First-principles data

β-lead(II) oxide ((100) plane strained biaxially by +2.4%) was studied in MGGAC, where its calculated smallest direct gap equals 2.766 eV. As measured, unstrained PbO (P4/nmm) has a smallest direct gap of 2.84 eV (300 K, optical absorption).
Zn<sub>4</sub>MgSe<sub>4</sub>Te (space group Imm2, no. 44) was studied in mBJ, where its calculated smallest direct gap equals 2.494 eV.
SnGeO<sub>3</sub> (space group Cmcm, no. 63) was studied in HSE06 hybrid DFT (remark: doubtful), where its calculated smallest direct gap equals 1.120 eV.
Ta<sub>3</sub>Ba<sub>4</sub>NaO<sub>12</sub> (space group Im-3m, no. 229) was studied in HSE06 hybrid DFT, where its calculated smallest direct gap equals 4.694 eV.
Within evGW0@PBEsol, PtS2 (space group R-3m) (at 4 GPa) is found to have a calculated smallest direct gap of 1.848 eV.
Within optB88-vdW, IrSiP (space group Pmn2<sub>1</sub>, no. 31) ((010) plane strained biaxially by +0.75%) (remark: doubtful: the gap is so narrow that the bands may be crossed or inverted) is found to have a calculated smallest direct gap of 0.621 eV.
C<sub>30</sub>H<sub>36</sub>Br<sub>2</sub>N<sub>2</sub>O<sub>4</sub> (space group P-1, no. 2) was studied in DFT-LDA, where its calculated smallest direct gap equals 1.659 eV.
Within HSE06 hybrid DFT, rhombohedral Lu6MoO12 (space group R-3) is found to have a calculated smallest direct gap of 3.469 eV.
Within HSE06+D3, gold(III) chloride (space group P2<sub>1</sub>/c, no. 14) (-0.5% uniaxial deformation along [100]) is found to have a calculated smallest direct gap of 2.696 eV, an energy relative to the unstrained cell of 0.113 meV/atom and a uniaxial stress, positive in tension of -0.030 GPa.
Within HSE06 hybrid DFT, Ga<sub>2</sub>MgSiN<sub>4</sub> (space group I-42m, no. 121) is found to have a calculated smallest direct gap of 4.400 eV.
Within r2SCAN meta-GGA, Ca<sub>2</sub>GeS<sub>4</sub> (space group P2<sub>1</sub>/m, no. 11) (+1.2% uniaxial deformation along [001]) is found to have a calculated smallest direct gap of 2.696 eV.
Within HSE06 hybrid DFT, RuTiBr<sub>6</sub> (space group P-31m, no. 162) ((0001) plane strained biaxially by +0.5%) is found to have a calculated smallest direct gap of 1.581 eV.
Within GW (G₀W₀@r2SCAN), carbonyl sulfide (space group R3m, no. 160) is found to have a calculated smallest direct gap of 9.111 eV.
SnSiO<sub>4</sub> (space group P312, no. 149) ((0001) plane strained biaxially by -3%) was studied in SCAN+rVV10, where its calculated smallest direct gap equals 2.396 eV.
ZnHgCd<sub>4</sub>Te<sub>6</sub> (space group P3m1, no. 156) (+3% uniaxial deformation along [0001]) was studied in HSE06 hybrid DFT, where its calculated smallest direct gap equals 0.947 eV, its energy relative to the unstrained cell equals 5.549 meV/atom and its uniaxial stress, positive in tension equals 1.804 GPa.
ZnCd<sub>2</sub>Se<sub>2</sub>Te (space group I-4m2, no. 119) was studied in GW (G₀W₀@r2SCAN), where its calculated smallest direct gap equals 1.654 eV.
Li<sub>2</sub>MgSiS<sub>4</sub> (space group I-42m, no. 121) (lattice fixed to that of MgLi<sub>2</sub>SiSe<sub>4</sub>) was studied in HSEsol, where its calculated smallest direct gap equals 3.887 eV and its median energy of the optical transitions equals 8.034 eV.
Within evGW0@r2SCAN, Hf<sub>2</sub>Te<sub>3</sub>SeCl<sub>4</sub> (space group Cm, no. 8) is found to have a calculated smallest direct gap of 1.781 eV.
Mg<sub>4</sub>CaBaAs<sub>4</sub> (space group Cmme, no. 67) was studied in HSE06 hybrid DFT, where its calculated smallest direct gap equals 1.253 eV.
Within DFT (PBEsol), GaAlLi<sub>2</sub>K<sub>4</sub>P<sub>4</sub> (space group I222, no. 23) ((001) plane strained biaxially by +1.5%) is found to have a calculated smallest direct gap of 1.812 eV.
In<sub>2</sub>Sc<sub>2</sub>N<sub>3</sub>F<sub>3</sub> (space group C2, no. 5) was studied in PBEsol0, where its calculated smallest direct gap equals 3.792 eV and its median energy of the optical transitions equals 7.717 eV.
calcium orthostannate (space group Pbam, no. 55) ((010) plane strained biaxially by +3%) was studied in HSEsol, where its calculated smallest direct gap equals 4.175 eV. In experiments on unstrained Ca2SnO4 (Pbam), the band gap is 5.05 eV.
indium vanadate (space group I4<sub>1</sub>/a, no. 88) (applied [100]–[001] shear of +1.5%) was studied in HSE06 hybrid DFT, where its calculated smallest direct gap equals 3.349 eV, its energy relative to the unstrained cell equals 0.216 meV/atom and its shear stress equals 0.431 GPa.
Ga2Se2Te (space group I41md) (-1% biaxial strain in the (100) plane) was studied in HSE06 hybrid DFT, where its calculated smallest direct gap equals 2.691 eV, its hole mass (harmonic mean over directions) equals 0.492 m_e, its energy relative to the unstrained cell equals 0.968 meV/atom and its mean in-plane stress, positive in tension equals -0.588 GPa.
Al<sub>7</sub>GaSb<sub>2</sub>As<sub>6</sub> (space group Pm, no. 6) was studied in evGW0@PBEsol, where its calculated smallest direct gap equals 1.419 eV.
Within r2SCAN+D3(BJ), argon (space group R-3m, no. 166) (under an applied pressure of 2 GPa) is found to have a calculated smallest direct gap of 9.932 eV. Measurements on Ar (fcc, Fm-3m) at ambient pressure find a band gap of 14.2 eV.
Ag<sub>2</sub>Mg<sub>2</sub>Sr<sub>3</sub>Sb<sub>4</sub> (space group P-3m1, no. 164) (lattice fixed to that of Sr<sub>3</sub>Mg<sub>2</sub>Ag<sub>2</sub>As<sub>4</sub>) was studied in HSE06 hybrid DFT, where its calculated smallest direct gap equals 1.378 eV.
C<sub>10</sub>H<sub>10</sub>O<sub>4</sub>S<sub>2</sub> (space group P-1, no. 2) (under an applied pressure of 6 GPa) was studied in DD-r2SCANH, where its calculated smallest direct gap equals 4.874 eV.
Within AK13, ε-iron monosilicide (space group P2<sub>1</sub>3, no. 198) (-1.5% uniaxial deformation along [110]) is found to have a calculated smallest direct gap of 0.306 eV. In experiments on unstrained FeSi (cubic FeSi (B20), P213), the smallest direct gap is 0.07 eV (single crystal, 7 K, spectroscopic ellipsometry).
Within HSE06+D3(BJ), C<sub>7</sub>H<sub>4</sub>Cl<sub>2</sub>O (space group P2<sub>1</sub>, no. 4) (under an applied pressure of 4 GPa) is found to have a calculated smallest direct gap of 3.553 eV.
C<sub>28</sub>H<sub>12</sub>F<sub>4</sub>N<sub>4</sub>O<sub>2</sub>S<sub>2</sub> (space group P-1, no. 2) (under an applied pressure of 1 GPa) was studied in SCAN0, where its calculated smallest direct gap equals 1.537 eV.
Within MN15, Cd5ZnS2Te4 (space group Cm) (+3% biaxial strain in the (001) plane) is found to have a calculated smallest direct gap of 2.059 eV.